## cubic Cr<sub>4</sub>AlCuS<sub>8</sub> in F-43m, uniaxial strain ε = -1% along [111]
DFT-PBE results
volume: 17.6 Å³ per atom

## Pt in Fm-3m
revPBE results
elastic constant C44: 64.50 GPa
experimental value: C44 77 GPa (extrapolated to 0 K)

## monoclinic Al<sub>2</sub>GaP<sub>3</sub> in Cc, biaxially strained by +3.6% in the (010) plane, cell otherwise fixed
HSE06@PBE results
calculated band gap: 2.28 eV

## VReSe2S2, sheet, +0.5% uniaxial strain in its plane, at right angles to a shortest lattice vector
DFT-PBEsol results
remark: doubtful
ionization potential: 5.41 eV

## orthorhombic AlGaNP in Pmm2, +1% equibiaxial strain in (001)
DFT-PBEsol results
longest distance from Ga to its first shell of neighbours: 2.275 Å
strain normal to the (001) plane: -1.149 %

## BiSbSeTe<sub>2</sub>, isolated sheet, uniaxial strain ε<sub>yy</sub> = +3%, y in-plane and ⊥ shortest lattice vector
GLLB-SC results
hole mass (harmonic mean over directions): 0.472 m_e

## hexagonal Al<sub>2</sub>SeS in P-6m2
PET-MAD-S 1.6+D3(BJ) (machine-learned potential) results
volume: 23.4 Å³ per atom

## tetragonal ZrHfPb<sub>2</sub>O<sub>6</sub> in P4/mmm, pressure: 16 GPa
DFT (LDA) results
lowest optical phonon at the zone centre (negative if imaginary): -158.4 cm⁻¹

## rhombohedral CdPbSSe in R3m
vdW-DF-C09 results
calculated smallest direct gap: 1.289 eV

## Sn<sub>3</sub>S<sub>2</sub>Se<sub>4</sub>, isolated sheet
DFT-HSE06 results
remark: doubtful
ionization potential: 6.76 eV

## orthorhombic Zr<sub>3</sub>Pb<sub>2</sub>BaO<sub>9</sub> in Amm2
DFT-PBEsol results
density: 7.370 g/cm³
mean distance to the nearest neighbour: 2.141 Å
lattice constant a: 12.45 Å
lattice constant b: 5.881 Å
lattice constant c: 5.968 Å
mean distance from the Ba site to its 5 nearest neighbours: 2.863 Å

## orthorhombic Ni<sub>2</sub>Sr<sub>3</sub>O<sub>5</sub> in Immm, -2.4% equibiaxial strain in (100)
DFT-PBE results
net magnetic moment: 0.03 μB per atom

## rhombohedral MgSrBr<sub>4</sub> in R-3m
MS2 results
remark: doubtful: it includes the strain energy of another functional's geometry
formation energy: -1.81 eV per atom

## A15 Nb3Pt in Pm-3n, -1.5% biaxial strain in the (111) plane
DFT-r2SCAN results
density of states within about 0.2 eV of the Fermi level: 1.161 states/eV per atom
energy relative to the unstrained cell: 7.181 meV/atom
mean in-plane stress, positive in tension: -4.400 GPa

## tetragonal Na<sub>2</sub>Rb<sub>3</sub>Br<sub>5</sub> in I4/mmm, biaxially strained by +4.5% in the (001) plane, cell otherwise fixed
r2SCAN+D3(BJ) results
mean electron effective mass: 0.40 electron masses

## hexagonal GaInY<sub>2</sub>O<sub>6</sub> in P-6m2, +2% equibiaxial strain in (0001)
DFT-PBEsol results
lattice constant a: 3.662 Å
lattice constant c: 11.54 Å
density: 5.681 g/cm³
mean distance to the nearest neighbour: 2.064 Å
shortest distance from Ga to its first shell of neighbours: 1.837 Å
longest distance from Ga to its first shell of neighbours: 2.114 Å